Y2AuP2O [C2/m, monoclinic], O-site F, 1 in every 6 substituted
functional: r2SCAN
unit-cell parameter a: 14.95 Å
lattice parameter b: 4.114 Å
lattice constant c: 9.409 Å
average bond length at the dopant site (4 nearest neighbors): 2.416 Å
relative change in volume per atom: 0.086 %

BaGa2SiSe6 [P1]
functional: LC-ωPBE
computed widest band gap in the vicinity of the Fermi level: 8.151 eV
computed HOMO-LUMO gap: 8.151 eV
experiment: BaGa2SiSe6 (alloy, R3): band gap 2.88 eV

Na5LiO6 (sodium lithium oxide) [R32, rhombohedral]
functional: MACE-MPA-0+D3(BJ) (machine-learned potential)
volume: 12.6 Å³/atom

V-Co-Pt compound VCoPt14 [P4/mmm, tetragonal]
functional: LDA
N(E) within ~0.4 eV of EF: 1.297 states/eV per atom
spin polarization near the Fermi level: -9.34 %
max. atomic spin moment ms: 1.968 Bohr magnetons

V-Ni-Ga compound VNi14Ga [P4/mmm, tetragonal], neutral H in an interstitial position, 32-atom simulation cell, with respect to the elemental phases
functional: N12
remark: doubtful: it includes the strain energy of another functional's geometry
defect formation enthalpy ΔHf: -0.22 eV

SnS [P21/m]
functional: mBEEF
photon energy at which the absorption coefficient reaches 10 μm⁻¹: 1.319 eV
reflectance at 589 nm: 49.18 %
refractive index at a wavelength of 589 nm: 5.025
Im(ñ) at 589 nm: 1.803
refractive index at a wavelength of 193 nm: 1.198
Im(ñ) at 193 nm: 2.040
experiment: SnS (orthorhombic): refractive index 3.6 (single crystal, infrared, extrapolated to zero wavelength, excluding lattice and free-carrier parts, infrared reflection)

BaAu2GaSi (barium gold gallium silicide) [P4/nmm, tetragonal]
functional: r²SCAN-L
N(E) within ~0.2 eV of EF: 0.452 states/eV per atom

NaLuSe2 (sodium lutetium selenide) [R-3m, rhombohedral], (11-20) facet, 4.0 Å thick layer
functional: LDA
valence band maximum below the vacuum level: 5.83 eV

Nb5Al [C2/m], Cd substituting for Al, 1 in 4
functional: HSE06
ΔE_sub: 1.36 eV

Sc-Ga-Sn compound Sc2GaSn3, thin (001)-oriented layer, ~8 Å thick, indexed on the ordered crystal's axes, outermost Sn replaced by Zn
functional: r2SCAN
remark: doubtful
N(E) within ~0.2 eV of EF: 0.923 states/eV per atom

Hf2ZrTi2S10 (hafnium zirconium titanium sulfide) [P3m1, trigonal]
functional: r²SCAN+rVV10
unit-cell parameter a: 3.561 Å
lattice constant c: 29.04 Å

LiSrBi [Pnma]
functional: PET-OMat-S (machine-learned potential)
volume: 29.5 Å³/atom

Sr-Ag-Pt compound Sr6AgPt [R-3, rhombohedral]
functional: PBEsol
volume: 42.9 Å³/atom

Mg-La-Al compound Mg2La3Al7 [R-3m, rhombohedral], Al-site Zn (7-fold site), 1 in every 28 substituted
functional: SevenNet-l3i5 (machine-learned potential)
ΔE_sub: 0.04 eV

LuO2 (lutetium oxide) [C2/m, monoclinic]
functional: TASK
computed bandgap: 5.13 eV

MgHfCuZn [F-43m], (110) surface, 4.5 Å film
functional: r2SCAN
computed bandgap: 0.00 eV

LaPtNiAl [R3m], neutral Ni-on-Al antisite, 32-atom cell
functional: r2SCAN
average outward relaxation of the first-neighbor shell around the defect: -0.035 Å
largest host-atom relaxation distance: 0.055 Å

W-Pd compound WPd3 [Fmmm, orthorhombic]
functional: SOGGA
volume: 14.4 Å³/atom

Pd2SnP (palladium tin phosphide) [Pnma, orthorhombic], (001) facet, 13.6 Å thick layer
functional: HSE06
remark: doubtful: it includes the strain energy of another functional's geometry
surface energy per unit area: 1.30 J/m2

Ti5Ge3O [P6_3/mcm, hexagonal], neutral O-site vacancy, 36-atom simulation cell, with respect to the elemental phases
functional: MACE-MPA-0 (machine-learned potential)
defect formation enthalpy ΔHf: 4.67 eV

Ba2SrAg [R3m], (11-20) surface, 9.0 Å film
functional: HSE06
workfunction: 2.42 eV

InGaO3 II, In-site W, 1 in every 8 substituted
functional: r2SCAN
remark: doubtful: the moment doesn't fit the electron count, so bands are partly filled on this k-mesh
net μ_spin per cell: 2.871 Bohr magnetons
max. atomic spin moment ms: 1.615 Bohr magnetons

Na2CdSnO4 [P2/m], neutral Na-on-Sn antisite, 32-atom cell
functional: HSE06
computed widest band gap in the vicinity of the Fermi level: 2.101 eV
computed HOMO-LUMO gap: 0.000 eV
net μ_spin per cell: 3 Bohr magnetons
max. atomic spin moment ms: 0.610 Bohr magnetons

MgNi3F8 [R-3m], sheet, 2 layers
functional: rev-vdW-DF2
computed bandgap: 1.37 eV